Relaxed structures from a DFT study of Er on Si's site in Si2CN4 (Aea2)

They can include metastable forms and reference structures, such as a clean host or a free molecule. Learned potentials proposed many of the starting structures, and made any amorphous part.

A periodic cell (C12ErN48Si23, charge -1), relaxed in r2SCAN with forces of up to 0.14 eV/Å left:
84
Lattice="10.9346 0 0 5.4673 -6.963 -7.2743 5.4673 6.963 -7.2743" pbc="T T T"
C 16.368 0.062 -14.379
C 10.856 -0.358 -13.765
N 10.664 0.677 -13.173
N 19.312 -1.195 -11.87
N 13.85 -1.105 -11.923
C 19.083 -0.01 -11.911
N 18.818 1.163 -11.892
C 13.681 0.086 -11.807
N 13.518 1.27 -11.626
Si 7.719 -4.213 -9.808
Si 13.193 -4.085 -9.704
Si 15.97 -2.881 -9.744
Si 10.41 -2.786 -9.731
Si 16.924 2.743 -9.746
Si 11.462 2.88 -9.747
Si 8.671 4.089 -9.676
Si 14.249 4.187 -9.709
N 10.701 -1.136 -9.495
C 16.468 -0.083 -9.501
C 10.919 0.051 -9.526
N 16.503 1.122 -9.548
N 11.131 1.239 -9.489
N 16.431 -1.284 -9.394
N 17.099 -4.009 -9.22
N 11.675 -3.699 -8.974
N 8.91 -3.23 -8.995
N 7.501 3.051 -8.95
N 12.968 3.279 -8.99
N 15.725 3.693 -8.972
N 10.22 3.798 -8.967
N 14.453 -3.188 -8.926
Si 11.494 -4.08 -7.303
Si 8.723 -2.907 -7.299
Si 14.157 -2.656 -7.285
N 13.455 -1.111 -7.316
Si 7.7 2.722 -7.268
Si 13.143 2.914 -7.319
Si 15.955 4.047 -7.308
Si 10.377 4.191 -7.307
Er 5.691 -4.563 -7.181
C 13.501 0.09 -7.202
N 11.11 -5.714 -7.086
N 8.267 -1.276 -7.074
C 8.234 -0.073 -7.058
N 13.524 1.287 -7.052
N 5.642 5.589 -7.136
N 10.688 5.838 -7.074
N 8.208 1.137 -6.983
N 10.293 -3.1 -6.566
N 11.636 3.276 -6.567
N 8.867 3.798 -6.559
N 14.399 3.842 -6.586
N 7.647 -3.931 -6.511
N 13.008 -3.746 -6.546
N 6.16 2.987 -6.531
N 15.604 -2.791 -6.447
Si 13.121 -4.144 -4.874
Si 10.423 -2.765 -4.88
Si 11.493 2.878 -4.896
Si 8.754 4.225 -4.891
Si 14.252 4.16 -4.908
Si 7.698 -4.086 -4.843
Si 4.86 -2.682 -4.792
Si 6.06 2.808 -4.829
C 10.957 0.051 -4.686
N 11.053 1.252 -4.715
N 10.857 -1.15 -4.604
C 5.443 0.051 -4.357
N 5.809 1.197 -4.406
N 5.085 -1.093 -4.222
N 13.064 3.139 -4.219
N 10.276 3.872 -4.172
N 11.607 -3.774 -4.127
N 6.15 -3.671 -4.142
N 3.387 -3.227 -4.061
N 8.906 -3.076 -4.115
N 7.566 3.252 -4.103
N 4.828 3.805 -4.141
N 2.756 1.129 -2.325
C 2.744 -0.075 -2.244
C 8.291 0.053 -2.169
N 2.73 -1.276 -2.103
N 8.519 -1.13 -2.118
N 8.084 1.243 -2.148

A periodic cell (C12ErN48Si23, charge +1), relaxed in r2SCAN with forces of up to 0.17 eV/Å left:
84
Lattice="10.9346 0 0 5.4673 -6.963 -7.2743 5.4673 6.963 -7.2743" pbc="T T T"
C 16.319 0.03 -14.299
N 13.56 -1.231 -11.969
C 19.141 -0.021 -11.901
N 18.925 1.167 -11.916
N 19.358 -1.21 -11.845
C 13.641 -0.041 -11.797
N 13.72 1.15 -11.574
Si 15.847 -2.593 -9.792
Si 7.593 -4.104 -9.74
Si 13.198 -4.146 -9.677
Si 10.442 -2.865 -9.733
Si 11.46 2.798 -9.673
Si 16.982 2.911 -9.73
Si 8.767 4.207 -9.717
Si 14.208 4.155 -9.644
N 15.826 -0.938 -9.534
C 16.286 0.173 -9.502
N 10.724 -1.222 -9.432
C 10.917 -0.027 -9.432
N 11.097 1.166 -9.367
N 16.72 1.289 -9.403
N 17.095 -3.493 -9.17
N 11.664 -3.824 -8.964
N 8.937 -3.3 -8.984
N 10.265 3.818 -8.954
N 14.419 -3.182 -8.923
N 12.986 3.179 -8.933
N 7.526 3.289 -8.944
N 15.733 3.802 -8.927
Er 15.989 -4.932 -7.992
Si 8.778 -2.815 -7.356
Si 11.461 -4.135 -7.274
Si 7.706 2.753 -7.322
Si 13.109 2.824 -7.254
Si 10.382 4.163 -7.275
C 16.335 6.717 -7.254
Si 14.193 -2.769 -7.226
N 8.14 1.115 -7.186
Si 15.892 3.909 -7.238
C 8.147 -0.085 -7.128
N 11.009 -5.736 -7
N 8.149 -1.298 -7.025
N 13.736 -1.176 -7.005
C 13.62 0.021 -7.017
N 13.493 1.216 -6.966
N 5.396 5.594 -6.955
N 10.679 5.802 -6.992
N 6.839 -4.775 -6.732
N 12.971 -3.8 -6.541
N 15.631 -3.304 -6.509
N 10.265 -3.105 -6.543
N 6.183 2.979 -6.511
N 11.607 3.215 -6.525
N 8.868 3.745 -6.549
N 14.365 3.769 -6.528
N 7.752 -3.992 -6.405
Si 13.154 -4.139 -4.861
Si 4.966 -2.936 -4.898
Si 10.413 -2.73 -4.858
Si 8.682 4.148 -4.895
Si 6.038 2.685 -4.807
Si 11.436 2.907 -4.837
Si 14.236 4.119 -4.849
N 5.384 -1.299 -4.652
Si 7.774 -4.237 -4.644
N 10.729 -1.087 -4.622
C 5.527 -0.111 -4.576
C 10.839 0.115 -4.6
N 10.918 1.319 -4.5
N 5.681 1.086 -4.429
N 13.023 3.121 -4.17
N 10.231 3.982 -4.19
N 6.199 -3.857 -4.077
N 11.645 -3.694 -4.123
N 3.454 -3.218 -4.082
N 7.567 3.087 -4.089
N 4.834 3.737 -4.135
N 8.925 -3.112 -4.041
N 2.978 -1.087 -2.257
C 2.562 0.042 -2.198
N 8.333 -1.165 -2.097
C 8.308 0.028 -2.083
N 2.094 1.166 -2.08
N 8.37 1.252 -1.962

A periodic cell (C12ErN48Si23, charge +1, atomic moments summing to 1.4 μB), relaxed in r2SCAN with forces of up to 0.24 eV/Å left:
84
Lattice="10.9346 0 0 5.4673 -6.963 -7.2743 5.4673 6.963 -7.2743" pbc="T T T"
C 16.299 0.042 -14.302
N 13.572 -1.222 -11.961
N 19.39 -1.191 -11.852
C 19.153 -0.008 -11.902
N 18.927 1.177 -11.914
C 13.623 -0.028 -11.808
N 13.655 1.167 -11.602
Si 7.602 -4.127 -9.755
Si 15.856 -2.64 -9.765
Si 13.191 -4.144 -9.669
Si 10.422 -2.875 -9.717
Si 11.459 2.779 -9.687
Si 16.983 2.893 -9.731
Si 8.769 4.178 -9.71
Si 14.207 4.156 -9.671
N 15.914 -0.996 -9.459
C 16.325 0.135 -9.474
N 10.72 -1.235 -9.423
C 10.923 -0.044 -9.433
N 11.117 1.148 -9.378
N 16.715 1.269 -9.419
N 17.063 -3.625 -9.156
N 11.653 -3.837 -8.961
N 8.915 -3.302 -8.962
N 12.984 3.189 -8.953
N 10.264 3.781 -8.955
N 14.402 -3.171 -8.908
N 7.524 3.263 -8.939
N 15.729 3.795 -8.942
Er 15.901 -4.904 -7.866
Si 11.456 -4.132 -7.267
Si 8.778 -2.83 -7.322
Si 7.708 2.747 -7.311
Si 13.105 2.852 -7.267
Si 15.892 3.913 -7.252
Si 10.377 4.17 -7.286
Si 14.154 -2.721 -7.222
N 8.14 1.112 -7.156
C 8.153 -0.09 -7.109
C 16.203 6.757 -7.071
N 10.975 -5.721 -6.973
N 7.074 -4.964 -6.976
N 8.157 -1.301 -7.014
N 13.606 -1.156 -7.025
C 13.559 0.047 -7.03
N 13.493 1.245 -6.973
N 5.369 5.606 -6.957
N 10.675 5.812 -7.023
N 12.978 -3.809 -6.545
N 15.61 -3.202 -6.508
N 10.296 -3.059 -6.546
N 6.18 2.993 -6.508
N 11.611 3.245 -6.53
N 8.869 3.75 -6.543
N 14.367 3.783 -6.537
N 7.754 -4 -6.435
Si 13.148 -4.135 -4.861
Si 4.954 -2.899 -4.889
Si 10.426 -2.714 -4.858
Si 14.238 4.134 -4.856
Si 8.687 4.156 -4.888
Si 6.035 2.701 -4.801
Si 11.437 2.923 -4.847
Si 7.749 -4.207 -4.683
N 5.398 -1.285 -4.588
N 10.744 -1.083 -4.553
C 10.851 0.12 -4.599
N 10.928 1.325 -4.564
C 5.534 -0.094 -4.54
N 5.686 1.104 -4.415
N 13.009 3.171 -4.17
N 10.232 3.979 -4.173
N 6.171 -3.875 -4.103
N 11.639 -3.7 -4.122
N 3.445 -3.216 -4.083
N 8.912 -3.105 -4.078
N 7.565 3.097 -4.083
N 4.822 3.737 -4.124
C 2.643 0.011 -2.254
N 3.026 -1.13 -2.211
N 2.215 1.145 -2.242
N 8.35 -1.157 -2.128
C 8.326 0.035 -2.087
N 8.385 1.26 -1.939

A periodic cell (C12ErN48Si23, charge +3), relaxed in r2SCAN with forces of up to 0.18 eV/Å left:
84
Lattice="10.9346 0 0 5.4673 -6.963 -7.2743 5.4673 6.963 -7.2743" pbc="T T T"
C 16.378 -0.062 -14.43
C 10.681 0.009 -13.936
N 13.71 1.208 -12.288
C 13.698 0.007 -12.09
N 13.688 -1.176 -11.887
N 18.816 1.167 -11.884
C 19.109 -0.005 -11.841
N 19.379 -1.182 -11.748
N 15.751 -3.006 -11.378
N 11.742 3.014 -11.188
Si 13.236 -4.221 -9.796
Si 8.857 4.156 -9.765
Si 7.65 -4.159 -9.695
Si 10.441 -2.812 -9.685
Si 15.925 -2.635 -9.68
Si 16.998 2.947 -9.7
Si 14.232 4.074 -9.611
Si 11.54 2.737 -9.527
N 10.634 -1.192 -9.382
C 16.334 0.16 -9.416
N 16.604 1.331 -9.441
N 16.027 -1.007 -9.326
C 10.907 -0.022 -9.307
N 11.172 1.14 -9.153
N 17.102 -3.675 -9.081
N 14.435 -3.281 -8.964
N 7.587 3.301 -8.974
N 8.98 -3.374 -8.914
N 10.321 3.792 -8.922
N 15.781 3.91 -8.915
N 11.855 -3.559 -8.818
N 13.075 3.091 -8.827
Si 13.32 -2.733 -7.783
N 10.987 -5.839 -7.395
N 13.317 -1.148 -7.404
Si 8.718 -2.761 -7.33
Si 7.718 2.87 -7.305
Si 11.356 -4.247 -7.218
N 8.401 -1.15 -7.191
C 8.253 0.05 -7.179
Si 10.449 4.103 -7.229
Si 15.933 4.206 -7.218
C 13.459 0.028 -7.138
N 8.129 1.24 -7.125
Si 13.206 2.806 -7.139
N 5.474 5.804 -6.959
N 10.837 5.728 -6.928
N 13.611 1.174 -6.814
N 5.037 -5.751 -6.572
N 12.893 -3.811 -6.533
N 10.139 -3.262 -6.474
N 11.642 3.112 -6.458
N 6.19 3.151 -6.54
N 8.921 3.806 -6.516
N 14.414 3.833 -6.478
N 6.101 -2.926 -6.384
N 7.279 -3.366 -6.277
Si 13.189 -4.136 -4.87
Si 6.044 2.771 -4.875
Si 8.755 4.193 -4.861
Si 10.416 -2.781 -4.832
Si 11.474 2.87 -4.759
Si 14.264 4.159 -4.798
Si 7.746 -4.201 -4.718
Si 5.201 -2.921 -4.747
N 10.645 -1.083 -4.734
N 5.448 -1.264 -4.609
C 5.593 -0.062 -4.604
C 10.812 0.091 -4.543
N 5.737 1.134 -4.517
N 3.587 -3.244 -4.193
N 10.935 1.278 -4.228
N 11.715 -3.622 -4.092
N 7.571 3.135 -4.137
N 13.071 3.108 -4.115
N 4.859 3.735 -4.06
N 8.95 -3.212 -4.012
N 3.068 -1.111 -2.358
N 8.211 -1.259 -2.158
C 8.153 -0.076 -2.203
C 2.608 -0.02 -2.205
N 8.258 1.156 -2.147
N 2.067 1.082 -2.01
Er 10.617 1.433 -1.498

A periodic cell (C12ErN48Si23, atomic moments summing to 0.7 μB), relaxed in r2SCAN with forces of up to 0.15 eV/Å left:
84
Lattice="10.9346 0 0 5.4673 -6.963 -7.2743 5.4673 6.963 -7.2743" pbc="T T T"
C 16.357 0.056 -14.359
C 10.87 -0.404 -13.662
N 10.757 0.613 -13.018
N 13.69 -1.162 -11.93
N 19.215 -1.221 -11.882
C 19.068 -0.02 -11.913
N 18.885 1.171 -11.891
C 13.667 0.042 -11.813
N 13.632 1.239 -11.642
Si 7.644 -4.125 -9.765
Si 15.853 -2.729 -9.758
Si 16.993 2.848 -9.754
Si 13.149 -4.121 -9.726
Si 10.404 -2.777 -9.742
Si 11.492 2.86 -9.727
Si 8.763 4.184 -9.731
Si 14.25 4.178 -9.703
N 10.643 -1.129 -9.468
C 10.902 0.051 -9.486
C 16.411 0.056 -9.483
N 16.781 1.201 -9.483
N 16.041 -1.086 -9.413
N 11.149 1.23 -9.43
N 17.09 -3.666 -9.157
N 11.643 -3.712 -8.988
N 8.918 -3.253 -8.988
N 14.368 -3.173 -8.982
N 12.997 3.246 -8.972
N 7.533 3.265 -8.96
N 15.734 3.703 -8.969
N 10.27 3.835 -8.975
Er 5.927 -4.831 -7.323
Si 11.472 -4.092 -7.313
Si 8.732 -2.877 -7.292
Si 14.21 -2.789 -7.297
Si 7.718 2.776 -7.313
Si 13.142 2.853 -7.304
Si 15.934 4.017 -7.3
Si 10.408 4.186 -7.295
N 8.194 1.16 -7.159
N 11.028 -5.709 -7.094
N 8.247 -1.256 -7.096
N 13.756 -1.173 -7.086
C 8.218 -0.05 -7.15
C 13.633 0.025 -7.1
N 13.5 1.223 -7.056
N 5.586 5.6 -7.146
N 10.736 5.823 -7.025
N 12.994 -3.786 -6.564
N 10.303 -3.076 -6.569
N 8.887 3.799 -6.563
N 14.395 3.79 -6.568
N 7.685 -3.931 -6.491
N 15.653 -3.2 -6.518
N 6.179 3.004 -6.546
N 11.637 3.234 -6.548
Si 13.158 -4.14 -4.885
Si 4.957 -2.827 -4.895
Si 10.442 -2.738 -4.885
Si 11.463 2.885 -4.868
Si 14.228 4.143 -4.895
Si 8.716 4.198 -4.899
Si 7.755 -4.121 -4.82
Si 6.022 2.778 -4.844
N 5.311 -1.185 -4.651
N 10.854 -1.116 -4.629
C 5.461 0.004 -4.57
C 10.909 0.088 -4.638
N 10.955 1.294 -4.577
N 5.6 1.199 -4.418
N 13.057 3.084 -4.194
N 4.826 3.836 -4.156
N 10.26 3.935 -4.18
N 6.206 -3.743 -4.121
N 11.652 -3.725 -4.141
N 3.45 -3.198 -4.107
N 8.937 -3.081 -4.107
N 7.551 3.163 -4.136
N 2.976 -1.098 -2.277
N 8.521 -1.144 -2.106
C 2.609 0.034 -2.133
C 8.26 0.032 -2.15
N 8.023 1.216 -2.112
N 2.207 1.178 -1.926

A periodic cell (C12ErN48Si23, charge +2, atomic moments summing to 0.7 μB), relaxed in r2SCAN with forces of up to 0.19 eV/Å left:
84
Lattice="10.9346 0 0 5.4673 -6.963 -7.2743 5.4673 6.963 -7.2743" pbc="T T T"
C 10.848 -0.194 -14.308
C 16.32 0.025 -14.295
N 13.569 -1.24 -11.933
C 19.14 -0.044 -11.885
N 18.926 1.144 -11.891
N 19.358 -1.233 -11.837
C 13.655 -0.046 -11.847
N 13.733 1.161 -11.728
Si 15.845 -2.586 -9.779
Si 13.189 -4.154 -9.685
Si 7.596 -4.122 -9.726
Si 10.448 -2.881 -9.739
Si 11.453 2.779 -9.675
Si 16.988 2.916 -9.719
Si 8.78 4.211 -9.726
Si 14.208 4.153 -9.637
N 15.848 -0.942 -9.487
C 16.296 0.176 -9.466
N 10.719 -1.242 -9.404
C 10.911 -0.046 -9.435
N 11.089 1.147 -9.4
N 16.716 1.298 -9.377
N 17.077 -3.534 -9.156
N 11.663 -3.842 -8.963
N 8.936 -3.301 -8.968
N 10.274 3.814 -8.958
N 14.416 -3.197 -8.923
N 12.992 3.151 -8.947
N 7.532 3.313 -8.945
N 15.738 3.826 -8.926
Er 15.901 -4.997 -8.064
Si 8.873 -2.718 -7.374
Si 11.466 -4.157 -7.273
Si 7.712 2.791 -7.322
Si 13.107 2.793 -7.258
Si 10.402 4.16 -7.274
Si 14.194 -2.8 -7.22
N 8.15 1.151 -7.186
Si 15.887 3.918 -7.233
C 8.164 -0.043 -7.124
N 10.95 -5.732 -6.989
N 8.175 -1.259 -7.018
N 13.793 -1.205 -6.954
C 13.636 -0.012 -7.003
N 13.468 1.178 -6.989
N 10.732 5.792 -6.993
N 6.875 -4.537 -6.932
N 5.359 5.614 -6.913
N 12.977 -3.836 -6.541
N 15.627 -3.396 -6.519
N 10.303 -3.083 -6.535
N 6.191 3.002 -6.514
N 11.608 3.191 -6.52
N 14.362 3.739 -6.527
N 8.881 3.768 -6.546
N 7.753 -3.896 -6.422
Si 13.159 -4.168 -4.855
Si 4.963 -2.957 -4.919
Si 8.694 4.138 -4.888
Si 10.45 -2.721 -4.845
Si 6.041 2.669 -4.817
Si 11.437 2.898 -4.828
Si 14.233 4.097 -4.846
N 5.415 -1.326 -4.729
Si 7.789 -4.217 -4.594
N 10.759 -1.084 -4.6
C 5.546 -0.136 -4.63
C 10.845 0.119 -4.571
N 5.695 1.059 -4.469
N 10.898 1.323 -4.455
N 13.023 3.1 -4.151
N 10.244 3.987 -4.177
N 6.198 -3.886 -4.095
N 11.654 -3.708 -4.115
N 3.461 -3.226 -4.09
N 7.57 3.075 -4.096
N 4.832 3.71 -4.133
N 8.94 -3.102 -4.047
N 2.996 -1.071 -2.269
C 2.556 0.041 -2.162
N 8.301 -1.175 -2.101
C 8.287 0.016 -2.086
N 2.06 1.158 -2.003
N 8.367 1.242 -1.961

A periodic cell (C12ErN48Si23, atomic moments summing to 0.7 μB), relaxed in r2SCAN with forces of up to 0.19 eV/Å left:
84
Lattice="10.9346 0 0 5.4673 -6.963 -7.2743 5.4673 6.963 -7.2743" pbc="T T T"
C 21.105 -0.239 -14.273
C 16.488 0.028 -14.284
N 13.131 1.204 -12.385
C 13.524 0.076 -12.104
N 19.275 -1.198 -11.851
N 13.874 -1.042 -11.84
C 19.128 0.002 -11.837
N 18.967 1.197 -11.751
Si 7.683 -4.089 -9.692
Si 13.177 -4.141 -9.722
Si 10.464 -2.8 -9.711
Si 15.898 -2.778 -9.688
Si 11.489 2.853 -9.671
Si 16.991 2.851 -9.672
Si 14.234 4.113 -9.653
Si 8.788 4.213 -9.676
N 10.879 -1.179 -9.46
C 10.972 0.024 -9.492
N 11.068 1.227 -9.475
N 16.151 -1.13 -9.374
C 16.439 0.039 -9.41
N 16.72 1.213 -9.383
N 17.1 -3.756 -9.086
N 8.947 -3.151 -8.965
N 11.667 -3.783 -8.946
N 14.389 -3.212 -8.94
N 13.008 3.148 -8.91
N 7.549 3.299 -8.918
N 10.291 3.84 -8.914
N 15.747 3.77 -8.915
Er 6.053 -4.946 -7.306
Si 11.507 -4.124 -7.265
Si 14.248 -2.838 -7.266
Si 8.803 -2.704 -7.299
Si 7.733 2.912 -7.254
N 8.598 -1.04 -7.174
Si 13.147 2.796 -7.231
Si 15.911 4.111 -7.24
Si 10.461 4.191 -7.236
N 15.084 -6.134 -7.072
C 8.396 0.142 -7.099
N 11.092 -5.732 -6.976
N 13.89 -1.203 -7.045
C 13.692 -0.017 -7.027
N 8.232 1.33 -6.972
N 10.942 5.789 -6.982
N 13.492 1.17 -6.949
N 5.421 5.709 -6.908
N 13.011 -3.765 -6.49
N 7.582 -3.522 -6.48
N 15.694 -3.279 -6.455
N 10.304 -3.134 -6.517
N 6.198 3.136 -6.52
N 11.629 3.164 -6.49
N 14.381 3.764 -6.517
N 8.906 3.946 -6.522
Si 7.68 -4.028 -4.879
Si 13.185 -4.135 -4.811
Si 4.964 -2.789 -4.842
Si 10.436 -2.816 -4.822
Si 6.058 2.846 -4.84
Si 11.481 2.84 -4.8
Si 14.238 4.144 -4.848
Si 8.773 4.263 -4.84
N 5.325 -1.149 -4.691
N 10.7 -1.165 -4.556
C 5.522 0.038 -4.631
C 10.879 0.03 -4.562
N 5.714 1.223 -4.512
N 11.04 1.226 -4.502
N 6.203 -3.693 -4.052
N 11.674 -3.745 -4.073
N 3.462 -3.148 -4.059
N 13.066 3.101 -4.123
N 7.558 3.283 -4.103
N 4.828 3.81 -4.109
N 10.288 3.902 -4.118
N 8.964 -3.291 -4.031
N 8.01 1.161 -2.359
C 8.194 -0.026 -2.282
N 8.368 -1.219 -2.178
N 3.028 -1.068 -2.216
C 2.719 0.075 -2.034
N 2.374 1.231 -1.786

A periodic cell (C12ErN48Si23, charge -1), relaxed in r2SCAN:
84
Lattice="10.9346 0 0 5.4673 -6.963 -7.2743 5.4673 6.963 -7.2743" pbc="T T T"
C 16.417 0.042 -14.337
C 21.382 -0.333 -14.198
N 13.836 -1.158 -11.953
N 19.355 -1.198 -11.894
C 19.152 -0.007 -11.88
C 13.692 0.031 -11.816
N 18.921 1.173 -11.786
N 13.531 1.214 -11.621
Si 7.732 -4.121 -9.767
Si 15.916 -2.792 -9.752
Si 13.209 -4.156 -9.713
Si 10.474 -2.804 -9.721
Si 11.515 2.848 -9.733
Si 17.016 2.799 -9.723
Si 8.771 4.146 -9.683
Si 14.295 4.147 -9.68
N 10.788 -1.159 -9.485
N 16.037 -1.134 -9.454
C 10.96 0.033 -9.492
C 16.396 0.013 -9.483
N 11.12 1.228 -9.438
N 16.733 1.167 -9.449
N 17.169 -3.711 -9.174
N 11.71 -3.742 -8.96
N 8.982 -3.222 -8.973
N 13.032 3.201 -8.976
N 10.308 3.821 -8.965
N 14.462 -3.282 -8.924
N 7.579 3.154 -8.943
N 15.789 3.707 -8.948
Er 5.795 -4.576 -7.281
Si 11.534 -4.102 -7.28
Si 8.784 -2.91 -7.272
Si 14.202 -2.741 -7.283
N 13.517 -1.184 -7.308
Si 7.765 2.729 -7.287
Si 13.191 2.84 -7.298
Si 16.001 4.028 -7.273
Si 10.452 4.172 -7.292
C 13.547 0.016 -7.183
C 8.275 -0.083 -7.086
N 8.264 1.128 -7.077
N 11.104 -5.725 -7.045
N 8.292 -1.288 -7.039
N 13.552 1.213 -7.018
N 10.783 5.81 -7.025
N 15.341 -6.24 -6.874
N 5.633 5.576 -6.942
N 8.935 3.774 -6.56
N 14.444 3.774 -6.57
N 7.738 -3.97 -6.491
N 13.045 -3.789 -6.521
N 10.357 -3.087 -6.547
N 15.665 -2.87 -6.467
N 6.23 2.977 -6.538
N 11.687 3.227 -6.549
Si 10.47 -2.77 -4.858
Si 11.535 2.872 -4.867
Si 14.3 4.148 -4.902
Si 8.782 4.184 -4.899
Si 7.764 -4.128 -4.83
Si 13.188 -4.15 -4.849
Si 4.946 -2.732 -4.819
Si 6.088 2.795 -4.838
N 10.853 -1.145 -4.567
C 10.978 0.055 -4.623
N 11.093 1.255 -4.613
C 5.512 0.019 -4.405
N 5.715 1.205 -4.438
N 5.305 -1.162 -4.281
N 13.111 3.131 -4.193
N 10.308 3.879 -4.173
N 6.194 -3.765 -4.147
N 11.673 -3.76 -4.111
N 3.456 -3.195 -4.065
N 8.96 -3.121 -4.086
N 7.601 3.2 -4.112
N 4.877 3.807 -4.133
N 8.007 1.151 -2.266
N 2.893 -1.192 -2.156
C 2.705 -0.002 -2.157
C 8.274 -0.018 -2.18
N 8.538 -1.189 -2.051
N 2.485 1.187 -2.086

A periodic cell (C12ErN48Si23, charge -1), relaxed in r2SCAN with forces of up to 0.13 eV/Å left:
84
Lattice="10.9346 0 0 5.4673 -6.963 -7.2743 5.4673 6.963 -7.2743" pbc="T T T"
C 16.354 0.056 -14.343
C 10.88 -0.362 -13.701
N 10.781 0.65 -13.051
N 13.688 -1.157 -11.957
N 19.244 -1.214 -11.871
C 19.08 -0.016 -11.899
N 18.874 1.171 -11.869
C 13.654 0.044 -11.813
N 13.615 1.237 -11.614
Si 7.645 -4.109 -9.758
Si 15.859 -2.736 -9.751
Si 13.161 -4.128 -9.718
Si 10.416 -2.793 -9.732
Si 16.984 2.837 -9.742
Si 11.482 2.855 -9.728
Si 8.752 4.183 -9.713
Si 14.241 4.155 -9.702
N 10.717 -1.15 -9.469
N 15.972 -1.074 -9.453
C 10.911 0.041 -9.488
C 16.376 0.057 -9.494
N 16.774 1.194 -9.472
N 11.093 1.233 -9.431
N 17.099 -3.659 -9.169
N 11.65 -3.742 -8.981
N 8.927 -3.237 -8.984
N 14.38 -3.196 -8.959
N 7.532 3.242 -8.954
N 12.994 3.212 -8.969
N 15.728 3.707 -8.971
N 10.271 3.838 -8.968
Er 5.853 -4.736 -7.301
Si 11.477 -4.091 -7.299
Si 8.732 -2.888 -7.287
Si 14.196 -2.771 -7.284
Si 7.709 2.773 -7.305
Si 13.149 2.853 -7.294
Si 15.94 4.063 -7.306
Si 10.406 4.184 -7.291
N 5.561 5.637 -7.187
N 11.025 -5.709 -7.064
N 8.256 -1.257 -7.086
N 13.615 -1.179 -7.143
C 8.219 -0.052 -7.13
C 13.573 0.024 -7.108
N 8.187 1.16 -7.123
N 13.511 1.228 -7.018
N 10.734 5.822 -7.019
N 12.999 -3.802 -6.554
N 10.31 -3.065 -6.565
N 8.887 3.793 -6.561
N 14.398 3.802 -6.57
N 7.685 -3.942 -6.495
N 15.648 -3.066 -6.502
N 6.173 3.022 -6.545
N 11.64 3.239 -6.546
Si 13.154 -4.14 -4.874
Si 4.937 -2.799 -4.872
Si 10.434 -2.745 -4.877
Si 11.47 2.893 -4.862
Si 14.238 4.147 -4.896
Si 8.719 4.202 -4.899
Si 7.738 -4.129 -4.831
Si 6.029 2.794 -4.848
N 10.819 -1.119 -4.59
C 10.906 0.084 -4.628
N 10.98 1.289 -4.601
N 5.279 -1.173 -4.505
C 5.459 0.014 -4.51
N 5.626 1.21 -4.43
N 13.063 3.098 -4.194
N 10.257 3.932 -4.179
N 6.195 -3.737 -4.119
N 11.646 -3.729 -4.132
N 3.437 -3.201 -4.086
N 8.928 -3.098 -4.106
N 7.555 3.174 -4.127
N 4.83 3.832 -4.148
N 2.951 -1.114 -2.253
C 8.243 0.01 -2.164
N 8.441 -1.176 -2.111
C 2.623 0.035 -2.136
N 8.061 1.204 -2.141
N 2.257 1.189 -1.957

A periodic cell (C12ErN48Si23, charge -1), relaxed in r2SCAN with forces of up to 0.18 eV/Å left:
84
Lattice="10.9346 0 0 5.4673 -6.963 -7.2743 5.4673 6.963 -7.2743" pbc="T T T"
C 16.35 0.06 -14.359
C 10.89 -0.381 -13.675
N 10.787 0.63 -13.024
N 13.684 -1.159 -11.938
N 19.224 -1.222 -11.884
C 19.073 -0.021 -11.913
N 18.879 1.167 -11.886
C 13.663 0.044 -11.807
N 13.638 1.239 -11.62
Si 7.64 -4.125 -9.761
Si 15.862 -2.745 -9.751
Si 16.989 2.838 -9.75
Si 13.152 -4.118 -9.723
Si 10.401 -2.786 -9.739
Si 11.495 2.859 -9.73
Si 8.762 4.176 -9.725
Si 14.255 4.168 -9.705
N 10.666 -1.136 -9.475
C 10.909 0.047 -9.493
C 16.401 0.049 -9.493
N 16.774 1.194 -9.49
N 16.026 -1.092 -9.431
N 11.138 1.23 -9.434
N 17.084 -3.699 -9.174
N 11.644 -3.721 -8.988
N 8.917 -3.244 -8.988
N 14.37 -3.18 -8.974
N 7.537 3.245 -8.959
N 13.001 3.236 -8.972
N 15.738 3.708 -8.973
N 10.275 3.83 -8.972
Er 5.888 -4.794 -7.306
Si 11.475 -4.085 -7.31
Si 8.729 -2.89 -7.291
Si 14.214 -2.788 -7.29
Si 7.712 2.769 -7.31
Si 13.149 2.855 -7.301
Si 15.946 4.053 -7.306
Si 10.406 4.185 -7.294
N 5.58 5.623 -7.169
N 11.023 -5.706 -7.089
N 8.245 -1.261 -7.089
N 13.701 -1.178 -7.101
C 8.219 -0.056 -7.14
C 13.604 0.022 -7.104
N 8.198 1.156 -7.142
N 13.489 1.224 -7.05
N 10.729 5.826 -7.028
N 12.997 -3.797 -6.563
N 10.308 -3.064 -6.571
N 8.886 3.796 -6.564
N 14.402 3.793 -6.571
N 7.692 -3.95 -6.495
N 15.66 -3.137 -6.517
N 6.174 3.004 -6.549
N 11.643 3.244 -6.547
Si 13.16 -4.142 -4.886
Si 4.95 -2.821 -4.896
Si 10.442 -2.741 -4.886
Si 11.467 2.893 -4.864
Si 14.235 4.141 -4.899
Si 8.718 4.202 -4.9
Si 7.751 -4.128 -4.83
Si 6.025 2.783 -4.849
N 5.297 -1.18 -4.594
N 10.845 -1.116 -4.616
C 10.91 0.088 -4.639
N 10.962 1.294 -4.597
C 5.458 0.008 -4.541
N 5.607 1.206 -4.411
N 13.062 3.088 -4.196
N 4.83 3.834 -4.155
N 10.259 3.938 -4.183
N 6.208 -3.736 -4.12
N 11.653 -3.726 -4.14
N 3.45 -3.208 -4.098
N 8.938 -3.088 -4.11
N 7.554 3.168 -4.135
N 2.978 -1.115 -2.275
C 8.251 0.025 -2.161
N 8.492 -1.154 -2.119
C 2.632 0.027 -2.138
N 8.029 1.212 -2.127
N 2.253 1.175 -1.943
